DFT results

orthorhombic ordered Mg0.5Zn0.5O (Pmn21)
functional: PBE
energy of formation: -2.02 eV per atom

luzonite Ga3AlAs4 (P-43m)
functional: rSCAN
volume: 22.9 Å³ per atom

cubic PbVO3 (Pm-3m), spins alternating (001) planes
functional: r2SCAN
remark: doubtful: it includes the strain energy of another functional's geometry
energy relative to the ferromagnetic start: 18.32 meV per V atom

tetragonal Tl2CdGeTe4 (I-42m), uniaxially strained by +2% along [001]
functional: PBE
energy relative to the unstrained cell: 1.717 meV/atom
uniaxial stress, positive in tension: 0.814 GPa

orthorhombic HfGeO4 (hafnium germanate) (Cmmm), uniaxially strained by +1.5% along [010]
functional: MACE-MPA-0 (machine-learned potential)
energy relative to the unstrained cell: 3.108 meV/atom
uniaxial stress, positive in tension: 5.829 GPa

monoclinic MnI2 (manganese(II) iodide) (C2/m), uniaxially strained by +0.8% along [010]
functional: LDA
net moment: 0.00 μB per atom

PbSnSe2Te, freestanding sheet
functional: r2SCAN
calculated band gap: 0.00 eV

wurtzite gallium arsenide (P63mc), +3.6% strain along the [0001] axis, no transverse cell relaxation
functional: AM05
energy relative to the unstrained cell: 12.95 meV/atom
uniaxial stress, positive in tension: 4.628 GPa

ZnBi2O6 (P42/mnm), +1% biaxial strain in the (001) plane
functional: PET-OMat-S (machine-learned potential)
volume: 13.7 Å³ per atom

tetragonal rubidium nitride (RbN2) (I4/mmm), +1.5% (100) biaxial strain
functional: LDA
volume: 19.5 Å³ per atom

HfZrBr3Cl3 (P31m), at 0.5 GPa
functional: LDA
calculated band gap: 0.00 eV

trigonal gold aluminum selenide (AuAlSe2) (P3m1)
functional: SevenNet-l3i5 (machine-learned potential)
remark: without LO-TO splitting
top optical phonon: 341 cm⁻¹

VNbO4 (Pbcn)
functional: PBEsol
density: 5.443 g/cm³
mean distance to the nearest neighbour: 1.958 Å
lattice constant a: 4.578 Å
lattice constant b: 11.47 Å
lattice constant c: 4.828 Å
shortest distance from V to another atom: 1.952 Å

trigonal tellurium (P3121), -1% (0001) biaxial strain
functional: PBEsol+D3(BJ)
remark: without LO-TO splitting
top optical phonon: 127 cm⁻¹
observed: unstrained Te (trigonal, P3121): highest zone-centre phonon 140 cm⁻¹ (300 K, Raman scattering)

In3GaTeSe3 (Pm), -2.25% biaxial strain in the (001) plane
functional: r²SCAN+D3(BJ)
hole mass (harmonic mean over directions): 0.293 m_e
energy relative to the unstrained cell: 8.551 meV/atom
mean in-plane stress, positive in tension: -2.080 GPa

cubic strontium titanate (Pm-3m), uniaxially strained by -3% along [111]
functional: GW (G0W0 from PBE)
calculated smallest direct gap: 3.490 eV
observed: unstrained SrTiO3 (Pm-3m): smallest direct gap 3.85 eV (spectroscopic ellipsometry at room temperature)

monoclinic Ga3P2As (Cc), -3% (001) biaxial strain
functional: PBE
calculated band gap: 1.15 eV

hexagonal Pd6GeSi2 (P-6), -3% (0001) biaxial strain
functional: PBEsol
energy relative to the unstrained cell: 13.97 meV/atom
mean in-plane stress, positive in tension: -5.316 GPa

rhombohedral lithium cobalt manganese oxide (Li2CoMn3O8) (R3m), +1% (0001) biaxial strain
functional: PBEsol
strain normal to the (0001) plane: -0.808 %

ilmenite-type cobalt metastannate, at the lattice parameters of MnSnO3
functional: r2SCAN
remark: doubtful
calculated smallest direct gap: 1.046 eV

Cd2Hg2S3Se (P3m1), -2% biaxial strain in the (10-10) plane
functional: Stillinger-Weber (force field)
lowest optical phonon at the zone centre (negative if imaginary): 43.17 cm⁻¹

trigonal ordered W0.5Mo0.5S2 (P-3m1), +1.5% (0001) biaxial strain
functional: PBE+D3(BJ)
strain normal to the (0001) plane: -0.492 %

monoclinic ordered W0.5Mo0.5S1.5Se0.5 (Cm), +3% (100) biaxial strain
functional: HSE06@PBE
calculated band gap: 0.72 eV

tetragonal AgIn intermetallic (P4/mmm), (110) biaxial strain, ε∥ = +3%, ε⊥ = 0
functional: PBEsol
density of states within about 0.2 eV of the Fermi level: 0.347 states/eV per atom
mean Fermi velocity: 12.32 10⁵ m/s
energy relative to the unstrained cell: 16.46 meV/atom
mean in-plane stress, positive in tension: 4.076 GPa

tetragonal ordered Mg0.25Zn0.75O (I-42m), +1.5% (001) biaxial strain
functional: PBEsol
volume: 11.9 Å³ per atom

BaSrSnZrO6 (F-43m)
functional: PBEsol
density: 6.261 g/cm³
mean distance to the nearest neighbour: 2.231 Å
lattice constant a: 8.258 Å
mean distance from the Sn site to its 6 nearest neighbours: 2.057 Å

tetragonal PbZrO3 (lead zirconate) (P4mm)
functional: LDA
remark: doubtful: it includes the strain energy of another functional's geometry
energy of formation: -2.77 eV per atom

trigonal Al3As2Sb (P3m1)
functional: RPBE
bulk modulus: 56 GPa

orthorhombic Zr2HfSiO8 (Cmm2)
functional: mBJ
mean electron mass: 1.23 electron masses

rhombohedral AgAuCd2Bi2 intermetallic (R3m)
functional: WC
density of states within about 0.2 eV of the Fermi level: 0.360 states/eV per atom

trigonal ordered AlTe0.5Se0.25S0.25 (P3m1), at the lattice parameters of Ga4Te2SeS
functional: LDA
calculated smallest direct gap: 0.929 eV

GeTiO3 (R-3)
functional: MS2
hole mass (harmonic mean over directions): 0.599 m_e